* TmPt3 (Pm-3m): r²SCAN0 volume per atom 16.4 Å^3/atom; vs expt.: volume 16.48 Å³/atom (diffraction)
* calcite-type FeBO3: RPBE cell parameter a 4.699 Å, c-axis lattice parameter 14.899 Å; vs expt.: a = 4.626, c = 14.493 Å (rhombohedral calcite structure, single crystal)
* monoclinic ZrCl4 (P2/c): optB86b-vdW volume per atom 27.3 Å^3/atom; vs expt.: volume 27.82 Å³/atom (diffraction)
* red bronze KMo3O9 (C2/m): PBE0 magnetic moment 0.00 Bohr magnetons per atom
* CsCl-type CsI: PET-MAD, harmonic, on a structure that the potential relaxed and DFT didn't (remark: without LO-TO splitting) maximum zone-center phonon frequency (no LO-TO splitting) 59 1/cm; vs expt.: highest zone-centre phonon 63.7 cm⁻¹ (give or take 1.7)
* monoclinic LiV3O8 (P2_1/m): PBE+D3 maximum phonon frequency at Γ with the non-analytical term correction 1036 1/cm
* orthorhombic PbCuAsS3 (Pmn2_1), on the r2SCAN structure: r²SCAN with independent particles and HSE06's gap high-frequency dielectric constant ε_∞ 7.91
* orthorhombic Be4Si2O7(OH)2 (Cmc2_1): r²SCAN+rVV10 computed band gap E_g 6.66 eV
* LaFe4Sb12 (Im-3): PET-OMat, Reuss's bound at 300 K, on a structure that the potential relaxed and DFT didn't compression modulus 79 GPa; vs expt.: bulk modulus 89 GPa (skutterudite, 298 K, 99% dense)
* rock-salt AgBr (Fm-3m): B3LYP TO phonon frequency at Γ 52.9 1/cm; vs expt.: zone-centre TO phonon 79.6 cm⁻¹ (single crystal, 298 K)
* beta-AgI (P6_3mc): PBEsol volume per atom 33.7 Å^3/atom; vs expt.: volume 34.03 Å³/atom (diffraction)
* Gd3Ga5O12 garnet: r²SCAN+rVV10 computed band gap E_g 4.05 eV; vs expt.: band gap 5.66 eV (single crystal, spectroscopic ellipsometry and transmittance)